Calculated properties

C49 zirconium disilicide, +3% uniaxial strain along [100], other dimensions held / DFT (PBEsol) / density of states N(E) averaged over approximately EF ± 0.2 eV 0.266 states/eV per atom / strain-induced change in total energy 11.04 meV per atom / uniaxial stress σ (positive in tension) 7.012 GPa
Ti3Co (Immm), +1.5% shear strain between [100] and [001] / MEAM (force field) (remark: doubtful: it relaxed to a cell whose proportions differ from the given one's by over 8%) / lowest optical phonon frequency at Γ (imaginary shown as negative) 122.8 cm⁻¹
CsLiCdS2 (P3m1) / MS1 / atomic volume 27 Å^3/atom
NaPbIrH6 (P3m1) / r2SCAN meta-GGA / calculated band gap Eg 2.4 eV
Zr2NbAu (P4/mmm) / DFT (PBEsol) / density of states N(E) averaged over approximately EF ± 0.2 eV 1.007 states/eV per atom / mean Fermi speed 3.689 10⁵ m/s / Voigt–Reuss–Hill shear modulus 40.65 GPa / VRH-averaged elastic modulus E 111.2 GPa / elastic constant C11 175.2 GPa / elastic constant C12 140.1 GPa
BeZnS2 (P-4m2), +1.5% uniaxial strain along [001] / mBEEF / calculated minimum vertical band gap 4.067 eV
CdScAlSe3Te (P1) / DFT (PBEsol) / atomic volume 28 Å^3/atom
zinc aluminum selenide (ZnAl2Se4) (P-42m), +1.5% uniaxial strain along [110] / EV93 / calculated band gap Eg 2.6 eV; vs lab value: unstrained ZnAl2Se4 (I-4): band gap 3.52 eV (13 K, optical energy gap)
2H delafossite silver aluminate, +3% uniaxial strain along [0001], other dimensions held / MS-PBEl / strain-induced change in total energy 12.92 meV per atom / uniaxial stress σ (positive in tension) 12.10 GPa
hexagonal perovskite Ba5Ta4O15 / r2SCAN+SOC / calculated minimum vertical band gap 3.604 eV
ordered Mg0.5Zn0.5S (P-4m2), +2% biaxial strain in the (001) plane, other dimensions held / OFR2 / strain-induced change in total energy 6.864 meV per atom / half-trace of the in-plane stress tensor (compression negative) 2.786 GPa
Na2ZnO2 (I4/mmm) / DFT (PBEsol) (remark: doubtful) / hole conductivity effective mass (directional harmonic mean) 1.911 m₀
BaH4O2BrCl (Cm) / MS1 / effective mass of electrons 0.53 m₀
ScAl2BN4 (Pm) / r2SCAN meta-GGA / mean interatomic distance between aluminum and its 4 nearest neighbouring atoms 1.898 Å / mean interatomic distance between boron and its 4 nearest neighbouring atoms 1.714 Å
MgPbCdSnTe4 (P2/m) / LAK (remark: doubtful: it includes the strain energy of another functional's geometry) / formation energy per atom -0.4 eV atom⁻¹
HfGaSb (P4/nmm) / OFR2 / calculated band gap Eg 0.0 eV